| compound | space group | system | functional | remark | result | lab value |
|---|---|---|---|---|---|---|
| Mg<sub>4</sub>Pt<sub>3</sub>AuGa<sub>2</sub> | #5 | (001) in-plane biaxial strain of +3% | r²SCAN | - | a 9.132 Å; unit cell dimension b 5.646 Å; c lattice constant 8.134 Å; mass per unit volume 9.244 g/cm³; nearest-neighbor distance averaged over all atoms 2.617 Å; shortest Mg nearest-neighbour distance 2.788 Å | - |
| AlHfPd<sub>2</sub> | #123 | using the MgHfPd<sub>2</sub> cell parameters | GGA-PBEsol | - | nearest-neighbor distance averaged over all atoms 2.780 Å; mean distance between the aluminum site and the 8 closest atoms 2.747 Å | - |
| HfZr2 | P6/mmm | - | HSE | - | lowest ω<sub>opt</sub>(Γ) (< 0 if imaginary) 102.4 cm⁻¹ | - |
| Na<sub>2</sub>HgSiSe<sub>4</sub> | #121 | - | PET-OMat-S (machine-learned potential) | - | elastic tensor component C<sub>44</sub> 9.02 GPa; VRH Poisson's ratio 0.318; longitudinal wave speed c<sub>L</sub> in a polycrystal 2.795 km s⁻¹; isotropic aggregate V<sub>S</sub> 1.445 km s⁻¹; Θ<sub>D</sub> (elastic) 164.7 K | - |
| AcHgO6I | P312 | -3% biaxial strain in the (0001) plane | r²SCAN | - | strain energy 19.16 meV atom⁻¹; average in-plane normal stress (+ tensile, − compressive) -6.539 GPa | - |
| VNi<sub>2</sub>Zn | #123 | - | GGA-PBEsol | - | lowest ω<sub>opt</sub>(Γ) (< 0 if imaginary) 154.2 cm⁻¹ | - |
| 4H-ZnS | - | ε_[0001] = +0.8%, uniaxial | GGA-PBEsol | - | lowest ω<sub>opt</sub>(Γ) (< 0 if imaginary) 49.08 cm⁻¹; κ<sub>l</sub>,avg (300 K) 34.22 W/(m·K); lattice thermal conductivity perpendicular to the c axis at 300 K 34.56 W/(m·K); κ<sub>L</sub> along the c axis at 300 K 33.53 W/(m·K); direction-averaged lattice contribution to the thermal conductivity at 300 K with every element isotopically pure 38.39 W/(m·K) | unstrained ZnS (phase not stated): thermal conductivity 0.27 W/(cm K), or 27 W/(m K) (300 K, pulse method); unstrained ZnS (wurtzite, P63mc): thermal conductivity 27 W/(m K) (in the basal plane); unstrained ZnS (zincblende, F-43m): thermal conductivity 26.4 W/(m K) (273 K, mineral) |
| half-Heusler LuNiSb | #216 | - | PET-OMAD-S (machine-learned potential) | - | longitudinal wave speed c<sub>L</sub> in a polycrystal 4.259 km s⁻¹; isotropic aggregate V<sub>S</sub> 2.341 km s⁻¹; Θ<sub>D</sub> (elastic) 286.8 K | longitudinal speed of sound 4.5 km/s (polycrystal, 295 K, ultrasonic pulse measurement), transverse speed of sound 2.585 km/s (polycrystal, 295 K, ultrasonic pulse measurement) |
| Pt4Se7S | P3m1 | - | r2SCAN+D3(BJ) | - | E<sub>f</sub> -0.5 eV per atom | - |
| AgF | P63/mmc | +2.4% biaxial strain in the (0001) plane | PET-OMat-S (machine-learned potential) | - | volume per atom 15 Å³ per atom | unstrained AgF (Fm-3m): volume 14.89 Å³/atom (diffraction) |
| TiAl<sub>6</sub> | #12 | - | r²SCAN | - | density of states N(E) averaged over approximately E<sub>F</sub> ± 0.2 eV 0.617 states/eV per atom | - |
| La<sub>3</sub>Y<sub>3</sub>Bi<sub>3</sub>Te<sub>2</sub>Se | #8 | external pressure of 2 GPa | GGA-PBEsol | - | lowest ω<sub>opt</sub>(Γ) (< 0 if imaginary) 47.22 cm⁻¹ | - |
| LuNi<sub>2</sub>Si<sub>2</sub> | #139 | ε_[100] = +2%, uniaxial | PBEsol+DMFT | - | largest long-lived d-shell local moment in the paramagnetic state 0.062 μB; max. instantaneous d moment 0.981 μB; quasiparticle mass renormalisation 1.161 | - |
| SnTe | #166 | (0001) in-plane biaxial strain of +0.75% | r2SCAN+rVV10 | - | strain energy 0.901 meV atom⁻¹; average in-plane normal stress (+ tensile, − compressive) 0.573 GPa | - |
| In2SnTe | I-42d | - | HSE | - | calculated lowest direct band-gap energy E<sub>dir</sub> 0.231 eV | - |
| Ba<sub>2</sub>Cd<sub>2</sub>As<sub>2</sub>O | #139 | using the Ba<sub>2</sub>Mg<sub>2</sub>As<sub>2</sub>O cell parameters | GGA-PBEsol | - | calculated electronic band gap 0.0 eV | - |
| Y<sub>2</sub>Cu<sub>3</sub>In | #8 | - | optPBE-vdW | doubtful: it includes the strain energy of another functional's geometry | E<sub>f</sub> -0.3 eV per atom | - |
| SnGe<sub>5</sub> | #156 | external pressure of 4.5 GPa | r²SCAN | - | lowest ω<sub>opt</sub>(Γ) (< 0 if imaginary) 45.29 cm⁻¹ | - |
| BaSr<sub>2</sub>Sb<sub>2</sub> | #164 | - | GGA-PBEsol | without LO-TO splitting | top zone-centre optical mode 127 cm⁻¹ | - |
| BaRh<sub>2</sub>GaAs | #107 | (100) in-plane biaxial strain of +1% | LAK | - | density of states N(E) averaged over approximately E<sub>F</sub> ± 0.2 eV 0.256 states/eV per atom | - |
| Ti<sub>3</sub>TaNi<sub>2</sub> | #42 | - | LDA | - | density of states N(E) averaged over approximately E<sub>F</sub> ± 0.2 eV 1.145 states/eV per atom | - |
| MgBe<sub>2</sub>Zn<sub>2</sub>Te<sub>5</sub> | #160 | - | r²SCAN | doubtful | m<sub>e</sub>* 0.17 m_0 | - |
| IrS<sub>2</sub> | #136 | - | r²SCAN | - | calculated electronic band gap 0.0 eV | IrS2 (Pnma): optical gap 0.9 eV (298 K) |
| Cu<sub>2</sub>TeBr<sub>6</sub> | #148 | - | PBEsol+D3(BJ) | - | volume per atom 26 Å³ per atom | - |